Computed values

- TaNbWSi6 [P2], Ga substituting for Si (next to 1 Nb, 9 Si, 1 Ta and 3 W), 1 in 24: DFT (r2SCAN) (remark: doubtful: it includes the strain energy of another functional's geometry) ΔE$_{sub}$ 0.2 eV
- Au$_{2}$Cu intermetallic [P$\bar{3}$m1, No. 164], (0001) facet, 6.6 Å film: DFT-PBEsol E$_{surf}$ 0.8 J m⁻²
- TiWNi2 [P4/mmm]: r²SCAN+rVV10 net magnetic moment μ 0.2 μ_B/atom
- CuO, (101) film, about 8 Å thick: AM05 work function φ 5.5 eV
- 3C-silicon carbide: DFT-PBEsol heat of formation -0.3 eV atom⁻¹; vs experimental value: formation enthalpy = -65.3 kJ/mol, or -0.338 eV/atom (cubic, beta, 298.15 K)
- rhombohedral molybdenum disulphide, nanosheet, 2 layers: HSE06@PBE computed bandgap 1.8 eV
- LaScTaNbO8 [I-4]: DFT-PBEsol volume 12 Å3/atom
- tantalum niobium oxide (Ta$_{3}$NbO$_{10}$) [Pm, No. 6]: DFT (r2SCAN) cell parameter a 5.624 Å, b-axis lattice constant 3.563 Å, cell length c 12.06 Å, mass density 5.466 g/cc, average distance from each atom to its closest neighbor 1.859 Å, β angle of the conventional unit cell 90.02 °
- RuNiCu$_{3}$ intermetallic [I4mm, No. 107], (110) facet, 5.3 Å film: DFT (LDA) mean density of states in a window of roughly ±0.2 eV centred on E$_{F}$ 1.241 states/eV per atom
- NbWTe4 [P-6m2], neutral tellurium on the niobium site, 24-atom supercell, referenced to the pure elements: rev-vdW-DF2 E$_{form}$ 2.9 eV
- PtNiGeSi [P2$_{1}$/m, No. 11]: PET-OMat-S (machine-learned potential) volume 15 Å3/atom
- boron nitride [P$\bar{6}$m2, No. 187], nanosheet, 1 layer: rev-vdW-DF2 cleaving energy 0.3 J m⁻²
- titanium niobium germanide (TiNbGe$_{2}$) [Cmmm, No. 65], (010) facet, 7.0 Å film: MACE-MPA-0 (machine-learned potential) E$_{surf}$ 1.0 J m⁻²
- Li$_{4}$ICl$_{3}$ [Pm$\bar{3}$m, No. 221]: DFT-PBEsol volume 19 Å3/atom
- aluminum nitride [P$\bar{6}$m2, No. 187], nanosheet, 3 layers: HSE06@PBE ionization energy 5.9 eV; vs experimental value: AlN (P63mc): ionisation energy = 9.5 eV (air-exposed epitaxial film, unchanged after sputter and anneal, synchrotron ARUPS)
- Cd$_{3}$HgSTe$_{3}$ [Pm, No. 6], Sb substituting for Te ($\mathrm{Sb_{Te}}$) (site 2 of 3), 1 in 12: DFT-PBE (remark: doubtful) net magnetic moment of the simulation cell (spin only) 0.000 Bohr magnetons, max. atomic spin moment m$_{s}$ 0.000 Bohr magnetons
- Mg2Hg [Pnma]: r²SCAN+rVV10 mean density of states in a window of roughly ±0.4 eV centred on E$_{F}$ 0.304 states/eV per atom
- hafnium titanate (010) surface [P2$_{1}$2$_{1}$2, No. 18], 7.6 Å film: DFT-PBE ionization energy 6.5 eV
- TiZrCN [R3m]: DFT (r2SCAN) cell parameter a 3.169 Å, cell length c 15.51 Å
- Ti2SnGeO8 [Immm]: DFT-PBEsol electron effective mass m* 0.57 m0
- zinc-blende AlAs [F-43m], (110) surface, 6.1 Å film: DFT-PBEsol E$_{vac}$ − E$_{CBM}$ 5.1 eV; vs experimental value: AlAs (F-43m): electron affinity = 3.5 eV (300 K)
- GeSnI$_{4}$, Ag substituting for Sn ($\mathrm{Ag_{Sn}}$) in a sheet, 25% Ag: DFT (LDA) work function φ 6.0 eV
- Mo$_{6}$IrCu intermetallic [P4/mmm, No. 123]: DFT-PBEsol (remark: doubtful: it includes the strain energy of another functional's geometry) heat of formation 0.1 eV atom⁻¹
- NbTi3O8 [Cmmm]: optB88-vdW mean density of states in a window of roughly ±0.4 eV centred on E$_{F}$ 0.363 states/eV per atom
- cubic SrF2 [Fm-3m], (110) surface, 6.1 Å film: HSE06@PBE ionization energy 8.1 eV; vs experimental value: SrF2 (Fm-3m): ionisation energy = 10.96 eV (printed as work function, counted from valence band top)
- NiAs-type platinum monobismuthide (11$\bar{2}$0) surface [P6$_{3}$/mmc, No. 194], 6.5 Å film: DFT (LDA) work function φ 4.8 eV
- rhombohedral tungsten disulfide, nanosheet, 4 layers: PBE+D3(BJ) cleaving energy 0.6 J m⁻²
- zinc-blende InAs [F-43m]: PET-MAD-S 1.6 (machine-learned potential) volume 28 Å3/atom; vs experimental value: volume = 27.79 Å³/atom (diffraction)
- cobalt nickel silicide (CoNiSi$_{2}$) [Pmn2$_{1}$, No. 31], (010) facet, 15.6 Å film: DFT-PBE average distance from each atom to its closest neighbor 2.275 Å, slab thickness between the outermost nuclei 14.71 Å, minimum interatomic distance 2.265 Å
- beryllium zinc oxide (BeZnO$_{2}$) [I$\bar{4}$2d, No. 122], (110) facet, 9.0 Å film: DFT-PBEsol computed smallest direct gap 2.869 eV
- rubidium hexafluoroarsenate (11$\bar{2}$0) surface [R$\bar{3}$, No. 148], 3.8 Å film: HSE06@PBE computed bandgap 8.3 eV
- barium zirconium niobium oxide (Ba$_{2}$ZrNbO$_{6}$) [Fm$\bar{3}$m, No. 225], neutral Ba vacancy defect ($\mathrm{Vac_{Ba}}$), 30-atom cell: DFT-PBE mean outward relaxation of the nearest neighbours around the defect 0.052 Å, maximum change in position of a host atom 0.105 Å